DFT results

cubic Be5Pd (space group #216) by LDA => volume 8.5 Å³/atom
hexagonal ordered Ti0.75Zr0.25N (space group #187) by r2SCAN => volume 10.1 Å³/atom
wurtzite BP (space group P63mc) by PBE+D3 => volume 11.6 Å³/atom [experiment: BP (F-43m): volume 11.77 Å³/atom (diffraction)]
rhombohedral Sb (space group R-3m) by PBE+D3(BJ) => volume 30.5 Å³/atom [experiment: volume 29.96 Å³/atom (4 K, diffraction)]
ScGa2AlN4 (space group P-42m) by PET-OMat-S (machine-learned potential) => volume 12.2 Å³/atom
tetragonal Ti2TaNbC4 (space group #123) by PBEsol => volume 10.5 Å³/atom
trigonal Ti3CN2 (space group #164) by PBEsol+SOC => volume 9.5 Å³/atom
tetragonal AlPO4 (space group #82), at a pressure of 4 GPa by PET-MAD-S 1.6 (machine-learned potential) => volume 13.1 Å³/atom [experiment: AlPO4 (P3121) at ambient pressure: volume 12.89 Å³/atom (diffraction)]
ScAg2Al (space group Fm-3m) by LDA => volume 16.7 Å³/atom [experiment: volume 17.68 Å³/atom (diffraction)]
trigonal MgCd2Se3 (space group #156) by SCAN => volume 27.8 Å³/atom
cubic LiZnF3 (space group #221) by PET-OMAD-S (machine-learned potential) => volume 12.5 Å³/atom
monoclinic SiO2 (space group #9), at a pressure of 9 GPa by PBEsol (remark: doubtful: the cell isn't fully relaxed) => volume 11.8 Å³/atom [experiment: SiO2 (Cc) at ambient pressure: volume 14.74 Å³/atom (diffraction)]